Calculated properties

Compound  Symmetry  System  experiment  Functional  Remark  Result
Ge3Ti2Zn  -  (110)-oriented film, about 8 Å thick (on the ordered crystal's own axes)  -  HISS  -  workfunction 4.26 eV
CaAg2In  P63/mmc  (10-10) surface, 4.1 Å film  -  HSE  doubtful: it includes the strain energy of another functional's geometry  surface energy γ 0.88 J/m^2
Co2NiPtCu6  Pm  -  -  PET-OMat-S (machine-learned potential)  -  vt (polycrystal) 2.494 km/s; θD^el 364.1 K
tetragonal AuCu2La2  P4/mbm  copper-site zinc (Zn(Cu)), 1 in 12  -  GGA-PBEsol  -  ΔE_sub -0.09 eV
Ti  P6/mmm  (10-11) surface, 6.8 Å film  -  r2SCAN+rVV10  -  density of states within about 0.2 eV of the Fermi energy 1.611 states/eV per atom
tetragonal CoMoNi2  I4/mmm  neutral cobalt-site vacancy (V(Co)), 36-atom cell, from the pure elements  -  r2SCAN+rVV10  doubtful: it includes the strain energy of another functional's geometry  defect formation enthalpy ΔHf 1.16 eV
cubic KTO  -  oxygen-site phosphorus (P(O)), 1 in 24  -  r²SCAN  -  average bond length at the dopant site (2 nearest neighbors) 2.414 angstrom; relative variation of the volume per atom 7.745 %
hexagonal AlZn7  P-6m2  neutral aluminum-site vacancy (V(Al)), 48-atom cell  -  LDA  -  density of states within about 0.4 eV of the Fermi energy 0.226 states/eV per atom
monoclinic Hg6MgTe7  Cm  tellurium-site arsenic (As(Te)) (site 7 of 7), 1 in 21  -  r2SCAN+D3(BJ)+SOC  doubtful: it includes the strain energy of another functional's geometry  ΔE_sub 0.86 eV
tetragonal N5TiZr4  I4/m  (1 1 0) surface, 15.1 Å film  -  HSE03  -  density of states within about 0.2 eV of the Fermi energy 0.347 states/eV per atom
tetragonal Rb2UO4 (rubidium uranate)  I4/mmm  (1 0 0) surface, 8.7 Å film  -  r²SCAN  -  surface energy γ 0.59 J/m^2
cubic CuInNi4  F-43m  nickel-site zinc (Zn(Ni)), 1 in 16  -  r²SCAN  not the ground state; doubtful  ΔE_sub -0.23 eV
hexagonal Pd2Sn3Y3  P-62m  -  -  r²SCAN  -  density of states within about 0.2 eV of the Fermi energy 0.491 states/eV per atom
Sc3Zr2N4  R-3m  (10-11) surface, 11.0 Å film  -  r²SCAN  -  avg. NN distance rNN 2.153 angstrom; z_max − z_min of the slab's atomic positions 10.28 angstrom; shortest nearest-neighbor distance 1.958 angstrom
tetragonal AgGa2PtSr  P4/nmm  (1 0 0) surface, 6.6 Å film  -  r2SCAN-L  doubtful: it includes the strain energy of another functional's geometry  surface energy γ 0.85 J/m^2
monoclinic Br2Cl4Rb2Zr  C2/m  (0 1 0) surface, 14.5 Å film  bulk Br2Cl4Rb2Zr (alloy, Fm-3m): optical gap 3.78 eV (optical band gap)  HSEsol  -  theoretical lowest direct band-gap energy E_dir 4.473 eV